Simulation summary

An ultrathin sheet of ordered Sn₀.₅Ge₀.₅Se₀.₂₅S₁.₇₅ was studied in PBEsol, where its calculated electronic band gap equals 0.81 eV.

antifluorite potassium selenide was studied in PBEsol+D3, where its calculated electronic band gap equals 2.00 eV.

Within HSE03, an ultrathin sheet of tetragonal ZrSiTe (zirconium silicon telluride) in P4/nmm, tetragonal (1 layer) is found to have a calculated electronic band gap of 0.00 eV.

Within PBE, AuCuSnBi in P3m1 is found to have a lowest optical-branch frequency at the BZ center (negative for an imaginary mode) of 67.35 1/cm.

Within MACE-MPA-0+D3(BJ) (machine-learned potential), zinc-blende CdTe in F-43m is found to have a formation energy per atom of -0.36 eV atom⁻¹. Measurements on it find a formation enthalpy of -92.5 kJ/mol (single crystal, 298 K).

tetragonal ordered PbSnTe₁.₅Se₀.₅ in I4/mmm, tetragonal was studied in SCAN (remark: doubtful: it includes the strain energy of another functional's geometry), where its energy of mixing ΔE_mix (reference states: PbSnTe₂ and PbSnSe₂, both in space group P4/mmm) equals 23.11 meV atom⁻¹.

Within r2SCAN, a neutral W vacancy (site 3 of 3) in W3MoO12 in P4 (32-atom cell) is found to have a largest local spin magnetic moment μ_spin of 0.292 μB.

A sheet of ε-GaTe in P-6m2 (3 layers) was studied in PBE+rVV10L, where its electron affinity χ equals 4.13 eV.

The (11-20) surface of ferroelectric LiNbO3 in R3c (7.8 Å film) was studied in HSE06@PBE, where its calculated minimum direct band gap equals 4.917 eV. When bulk LiNbO3 (R3c) is measured, the smallest direct gap is 4.0 eV (single crystal, 298 K, direct transition).

The (100) surface of Au4NI in I-4m2 (7.2 Å film) was studied in PBEsol, where its electron affinity χ equals 3.88 eV.

Within EAM (force field), face-centered cubic platinum is found to have a V/N of 15.7 Å³ per atom. In experiments on it, the volume is 15.08 Å³/atom (diffraction).

A Ge dopant on an In site (Ge_In) (site 2 of 3) in a sheet of GaIn₅S₆ (1 in 15) was studied in HSE06 (remark: doubtful), where its total spin moment m_s of the cell equals 1 μB.